Computed values

Li2ZnI4 (Cmmm) was studied in PET-OMAD-S+D3(BJ) (machine-learned potential), where its mean atomic volume equals 26.1 Å³/atom. In the lab, Li2ZnI4 (Pnma) shows a volume of 31.79 Å³/atom (diffraction).
Au4MnCu (P2/m) was studied in GGA-PBEsol, where its mean atomic volume equals 15.6 Å³/atom.
PbTiF<sub>6</sub> (Fm-3m) (+3% uniaxial deformation along [001]) was studied in GGA-PBEsol (remark: doubtful), where its refractive index difference n<sub>e</sub> − n<sub>o</sub> equals -0.005.
MnSi<sub>2</sub> (P6<sub>4</sub>22) was studied in revTPSS, where its net spin moment equals 0.33 μB per atom.
Within HSE03, HfTiMnPt (P4mm) (remark: without LO-TO splitting) is found to have a highest Γ-point phonon frequency of 330 cm^-1.
Within PET-MAD-S 1.6 (machine-learned potential), HfZn<sub>2</sub>Ge (P4/mmm) is found to have a VRH shear modulus G of 59.76 GPa, a VRH-averaged elastic modulus E of 151.7 GPa, an elastic constant C<sub>11</sub> of 211.8 GPa, an elastic constant C<sub>12</sub> of 80.00 GPa, an elastic constant C<sub>13</sub> of 69.96 GPa and an elastic constant C<sub>33</sub> of 143.2 GPa.
HgS (P42/mnm) was studied in Stillinger-Weber (force field), where its max. Γ phonon freq. (computed cell) equals 453.3 cm^-1.
Within r²SCAN, Al<sub>5</sub>P<sub>4</sub>Sb (R3m) (in the Al<sub>5</sub>As<sub>4</sub>Sb lattice) is found to have a frequency of the lowest Γ-point optical mode (negative values denote imaginary frequencies) of 57.16 cm^-1.
Within TASK, YInS<sub>2</sub> (R-3m) is found to have an effective mass of electrons of 1.18 m₀.
Sc2MoC2 (C2/c) was studied in r²SCAN+SOC, where its electronic DOS in a window of about ±0.2 eV centered on the Fermi energy equals 0.492 states/eV per atom.
WRu<sub>3</sub>Al<sub>2</sub> (P4/mmm) (-2% (100) biaxial strain) was studied in r²SCAN (remark: without LO-TO splitting), where its highest Γ-point phonon frequency equals 394 cm^-1.
CaIn<sub>2</sub>O<sub>4</sub> (P2<sub>1</sub>/m) was studied in r²SCAN, where its directional harmonic mean hole mass ⟨1/m<sub>h</sub>*⟩⁻¹ equals 1.850 m₀.
Ba2CuSe3 (Immm) was studied in PBEsol+DMFT, where its highest long-lived on-site d-electron moment in the paramagnetic (PM) phase equals 0.012 Bohr magnetons, its largest instantaneous d-electron local moment equals 0.324 Bohr magnetons and its quasiparticle mass renormalization equals 1.001.
Ag2CrInO4 (C2/m) was studied in PET-OMat-S (machine-learned potential) (remark: not the ground state), where its max. Γ phonon freq. (computed cell) equals 631.4 cm^-1.
Ir<sub>2</sub>CoAl<sub>3</sub> (P-3m1) was studied in rSCAN, where its formation energy from the elements equals -0.90 eV/atom.
Within RPA@r²SCAN, MgLaNO (P4/mmm) is found to have a formation energy from the elements of -1.85 eV/atom.